DFT results

- CrB4 (Immm), -0.8% uniaxial strain along [100]: revTPSS mean density of states in a window of roughly ±0.2 eV centred on EF 0.096 states/eV per atom
- BiRbFr2H2F4 (I4/mmm): r2SCAN (remark: doubtful: the cell and its end members may not have kept one structure) excess enthalpy over a mechanical mixture of Fm-3m Fr2RbBiF6 and Fm-3m Fr2RbBiH6 28.04 meV/atom
- BiAgFr2Br2Cl4 (I4/mmm): r2SCAN orientationally averaged effective hole mass (harmonic average) 0.397 m0, frequency of the highest optical mode at Γ in the computed cell 248.1 cm-1
- Zn2Cd3Te5 (R3m): PBEsol0 calculated band-gap energy 2.1 eV; vs experimental value: Zn0.40Cd0.60Te (alloy, F-43m): band gap = 1.84 eV (film, 4.5 K, exciton photoluminescence plus binding energy)
- AgNa4I5 (Immm): PET-OMat-S (machine-learned potential) formation energy per atom -1.2 eV atom⁻¹
- La4O (Pm-3m): PET-OMat-S (machine-learned potential) (remark: without LO-TO splitting) highest-frequency Γ mode without LO–TO splitting 254 cm-1
- Pb2GeSe2Te (P3m1), on the lattice of Pb2SnSe2Te: CAM-B3LYP (remark: doubtful: it relaxed to a cell whose proportions differ from the given one's by over 8%) calculated band-gap energy 3.5 eV
- Ag3Al3Ti2 (Pm): r2SCAN calculated band-gap energy 0.0 eV
- In2Ag (P4/nmm): vdW-DF-C09 (remark: doubtful: it includes the strain energy of another functional's geometry) formation energy per atom 0.0 eV atom⁻¹
- BiSr2SbO6 (R-3), pressure: 4 GPa: r2SCAN volume 14 Å³/atom
- PtIrSr2C2 (Pmmm): r2SCAN volume 20 Å³/atom
- In2ZrF6 (P-3m1): MS0 (remark: doubtful: it includes the strain energy of another functional's geometry) formation energy per atom -2.8 eV atom⁻¹
- In6PAs3Sb2 (P-4m2): PBEsol formation energy per atom -0.1 eV atom⁻¹
- InSrBa2C (P4/mmm): r2SCAN volume 35 Å³/atom
- AlCo7 (Fm-3m), uniaxially strained by -0.75% along [001]: r2SCAN mean density of states in a window of roughly ±0.2 eV centred on EF 0.666 states/eV per atom, electron spin polarization in an energy window around EF -63.27 %, maximum atom-resolved spin moment 1.915 μ_B, E_strained − E_unstrained 0.071 meV/atom, uniaxial stress (tension positive) -0.356 GPa
- GaCoFeTi (F-43m): PBEsol volume 12 Å³/atom